DFT results

formula; symmetry; case; theory; remark; result; expt.
NiAs-type scandium monotelluride; P63/mmc, hexagonal; -1% (10-10) biaxial strain; DFT-PBEsol; -; atomic volume 24 Å^3/atom; -
InScTe3; Cmc21, orthorhombic; -; MACE-MPA-0+D3(BJ) (machine-learned potential); -; "Voigt–Reuss–Hill shear modulus 12.66 GPa; Hill-averaged Young's modulus 32.41 GPa; isotropic Poisson ratio (VRH) 0.280"; -
BiTaLi2O6; R3, rhombohedral; -; DFT-r2SCAN; -; "hole eff. mass (directional harmonic avg.) 2.148 mₑ; median energy of optical excitations 6.285 eV"; -
C2H6Cl5TaTe; Cmc21, orthorhombic; -; rVV10; -; calculated Eg 1.7 eV; -
C12H10Cl2ZnN2O4; P-1, triclinic; -; HSE06+D3; -; calculated minimum direct band gap 4.000 eV; -
Sc6AsP2Sb3; C2/m; -0.5% biaxial strain in the (010) plane; DFT-r2SCAN; -; "longest P–neighbour distance in the first coordination sphere 2.697 Å; out-of-plane strain ε⊥ for the (010) orientation 0.401 %"; -
V4N3; I4/mmm, tetragonal; -; DFT-PBEsol; -; atomic volume 9 Å^3/atom; -
SnCrSrBaO6; F-43m, cubic; -; DFT-r2SCAN; -; magnetic moment 0.2 μ_B/atom; -
RhLuH6; R-3m, rhombohedral; -; DFT-PBEsol; -; θD from elastic constants 429.4 K; -
Al4Co4NbTaTi2; Cm, monoclinic; +3% (001) biaxial strain; DFT-r2SCAN; -; "a 6.034 Å; lattice parameter b 8.763 Å; c-axis lattice parameter 6.616 Å; crystal density 6.954 g/cm^3; mean NN distance 2.482 Å; shortest Ta–X distance (X in the first shell) 2.588 Å"; -
Ga5N4Sb; R3m, rhombohedral; -; DFT-PBEsol; -; density of states N(E) averaged over approximately EF ± 0.2 eV 0.113 states/eV per atom; -
CsTaO3; Pm-3m; -; DFT-HSE06; -; calculated Eg 3.1 eV; -
Co3RuNi4Si4; P-1; +2% biaxial strain in the (100) plane; MACE-MPA-0 (machine-learned potential); -; "elastic strain energy 8.661 meV atom⁻¹; ⟨σ∥⟩ (tension positive) 6.056 GPa"; -
SnTa2S6; P1, triclinic; Cm configuration; HSE06+D3(BJ); -; calculated Eg 0.6 eV; -
rock-salt aluminum nitride; -; -1.5% strain applied along the [001] axis; DFT-HSE06; -; "calculated minimum direct band gap 7.406 eV; hole eff. mass (directional harmonic avg.) 0.569 mₑ; elastic strain energy 2.340 meV atom⁻¹; applied uniaxial stress (σ > 0 for tension) -6.130 GPa"; AlN (F-43m): smallest direct gap 5.93 eV (film, spectroscopic ellipsometry)
orthorhombic calcium titanate; -; -; revTPSS; doubtful: it includes the strain energy of another functional's geometry; ΔHf -3.2 eV per atom; formation enthalpy -1660.6 kJ/mol (298 K)